First-principles data

When unstrained CdTe (F-43m) is measured, the volume is 34.01 Å³/atom (diffraction). When CdTe (uniaxial strain ε = +0.8% along [110]) is calculated with PBEsol+D3, the volume is 33.7 Å3/atom. When HfTiNS [P$\bar{3}$m1, No. 164] is calculated with GGA-PBEsol (remark: without LO-TO splitting), the highest optical phonon frequency at Γ is 571 cm⁻¹.